DFT results

Mo4Ir3Ni3 in P3m1; MACE-MPA-0 (machine-learned potential); lowest optical phonon at the zone centre (negative if imaginary) -41.42 cm⁻¹
WFeNi6 in P4/mmm, at a pressure of 7.5 GPa; PET-OMat-S (machine-learned potential); volume 11.1 Å³/atom
LaY3Si4 in Cm, Cm order with 44% unlike pairs; MS0 (remark: doubtful: it includes the strain energy of another functional's geometry); formation energy -0.72 eV/atom
NbCu in P4/nmm; PBEsol+DMFT; calculated band gap 0.00 eV
ordered Sb2Se1.5Te1.5 in R-3m; mTASK; calculated smallest direct gap 0.329 eV
L12 FePd3 in Pm-3m, spins alternating (001) planes; LDA; net magnetic moment 0.00 μB/atom; vs experimental value: FePd3 (Pm-3m): net moment = 1.1 μB/atom (reduced to 0 K, by magnetic induction measurements)
MgGe2Sn2O5 in Cm; PBEsol; density 5.012 g/cm³; mean distance to the nearest neighbour 2.009 Å; lattice constant a 13.04 Å; lattice constant b 3.186 Å; lattice constant c 9.836 Å; β of the conventional cell 127.8 °
SrRhIrGe2 in I-4m2, (110) biaxial strain, ε = +1%; PET-MAD-S 1.6 (machine-learned potential); volume 19.5 Å³/atom